When orthorhombic ZnCdMg2Te4 in Pmm2, No. 25 is calculated with PET-MAD-S 1.6 (machine-learned potential), the bulk modulus is 38 GPa.
When monoclinic HfAg2Br5Cl in Cm, No. 8 is calculated with PET-OMAD-S+D3(BJ) (machine-learned potential), the bulk modulus is 24 GPa.
When monoclinic GaCuLa in C2/m, No. 12 is calculated with DFT-PBEsol, the bulk modulus is 65 GPa.
When tetragonal GaHf4P in I422, No. 97 is calculated with DFT-PBEsol, the bulk modulus is 145 GPa.
We ran DFT (r2SCAN) on rhombohedral Sc2O3 in R-3, No. 148 and found that its bulk modulus is 152 GPa. As measured, Sc2O3 (Ia-3) has a bulk modulus of 198 GPa (single crystal, equation of state).
We ran SevenNet-l3i5 (machine-learned potential) on orthorhombic Sc4Sb3Se in Pmm2, No. 25 and found that its bulk modulus is 69 GPa.
We ran PET-OMat-S (machine-learned potential) on InGa2B2As5 in R3m and found that its bulk modulus is 71 GPa.
We ran hybrid DFT (HSE06) on tetragonal NiRhZn4 in I4/mmm, No. 139 and found that its bulk modulus is 106 GPa.
We ran MACE-MPA-0 (machine-learned potential) on Si2GeP4 in Imma and found that its bulk modulus is 101 GPa.
When orthorhombic Hg2CdS3 in Imm2, No. 44 is calculated with DFT-PBEsol, the bulk modulus is 61 GPa.
We ran PET-OMat-S (machine-learned potential) on orthorhombic GaRuTi in Imma, No. 74 and found that its bulk modulus is 155 GPa.
We ran PET-MAD-S 1.6 (machine-learned potential) on tetragonal Cu4W in I4/mmm, No. 139 and found that its bulk modulus is 168 GPa.
When trigonal Al2Co2Si in P-3m1, No. 164 is calculated with MACE-MPA-0 (machine-learned potential), the bulk modulus is 183 GPa.
We ran DFT-PBEsol on orthorhombic Al4PtCuIr2 in C222, No. 21 and found that its bulk modulus is 202 GPa.
We ran DFT (r2SCAN) on rhombohedral InScTe2 in R-3m, No. 166 and found that its bulk modulus is 34 GPa.
When monoclinic Ga2S2Te in Cc, No. 9 is calculated with DFT-PBEsol, the bulk modulus is 28 GPa.